Computed values

BLYP gives Cu6PdRhN2 (P4/mmm) (2 + 2 superlattice) (remark: doubtful) an average DOS within approximately ±0.4 eV of the Fermi level of 0.442 states/eV per atom.

RPBE gives MnCrRhCo (P4/mmm) (2/2 SL) an average DOS within approximately ±0.4 eV of the Fermi level of 0.880 states/eV per atom, a spin polarization near the Fermi level of 75.18 % and a largest local magnetic moment (spin contribution) of 3.304 Bohr magnetons.

revPBE predicts that TiMo₂RuCN (Imm2) (1/1 SL) has an average DOS within approximately ±0.4 eV of the Fermi level of 0.558 states/eV per atom.

PBEsol gives Hf₂Ti₂CN (I4̄m2) (1/1 SL) an average DOS within approximately ±0.4 eV of the Fermi level of 0.551 states/eV per atom.

rev-vdW-DF2 gives NbW₂CrP₂ (P4mm) an average DOS within approximately ±0.4 eV of the Fermi level of 0.556 states/eV per atom.

LDA (VWN) gives TiCoPtAl (Pmmm) (remark: doubtful: the average over energy may be far from the value at the Fermi level itself, and can even change the other way) an average DOS within approximately ±0.4 eV of the Fermi level of 1.014 states/eV per atom.

PBE gives cubic perovskite LaTiO₃ an average DOS within approximately ±0.4 eV of the Fermi level of 0.395 states/eV per atom.

PBEsol gives Sr₂HfTaO₆ (P4/mmm) (2/2 SL) an average DOS within approximately ±0.4 eV of the Fermi level of 0.125 states/eV per atom.

PBEsol predicts that Ti₂Mo₂CN₃ (P3m1) (remark: doubtful) has an average DOS within approximately ±0.4 eV of the Fermi level of 0.586 states/eV per atom, a spin polarization near the Fermi level of -5.42 % and a largest local magnetic moment (spin contribution) of 0.361 Bohr magnetons.

revPBE predicts that bcc Fe (Im-3m) has an average DOS within approximately ±0.4 eV of the Fermi level of 0.902 states/eV per atom, a spin polarization near the Fermi level of 37.48 % and a largest local magnetic moment (spin contribution) of 2.170 Bohr magnetons. Experiment gives it an ordered moment of 2.175 μB (α, for Fe, 300 K, spin moment).

PBEsol gives MoWAl₂N₄ (P3m1) (1/1 SL) an average DOS within approximately ±0.4 eV of the Fermi level of 0.582 states/eV per atom.

r²SCAN gives TiCo₂Al (P4/mmm) an average DOS within approximately ±0.4 eV of the Fermi level of 0.346 states/eV per atom, a spin polarization near the Fermi level of 59.09 % and a largest local magnetic moment (spin contribution) of 1.027 Bohr magnetons. Measurements on TiCo2Al (Fm-3m) find an ordered moment of 0.35 μB (for Co).

PBE gives LiCdB₂ (P6̄m2) (1/1 SL) an average DOS within approximately ±0.4 eV of the Fermi level of 0.240 states/eV per atom.

r2SCAN+rVV10 predicts that Al has an average DOS within approximately ±0.4 eV of the Fermi level of 0.351 states/eV per atom, a directionally averaged bare plasma frequency of 12.35 eV and an orientationally averaged ρλ figure of merit of 5.374 10⁻¹⁶ Ω m². In the lab, it shows a plasma energy of 14.8 eV and a product of resistivity and mean free path of 7.6 10⁻¹⁶ Ω m² (single crystal, by Fuchs' model, residual resistivity against thickness).

PBEsol gives Fe₂MnNiB₄ (Pm) (1/1 SL) an average DOS within approximately ±0.4 eV of the Fermi level of 0.584 states/eV per atom, a spin polarization near the Fermi level of -37.15 % and a largest local magnetic moment (spin contribution) of 1.437 Bohr magnetons.

optB88-vdW gives ordered Ti₀.₅Zr₀.₅N (P6̄m2) an average DOS within approximately ±0.4 eV of the Fermi level of 0.301 states/eV per atom.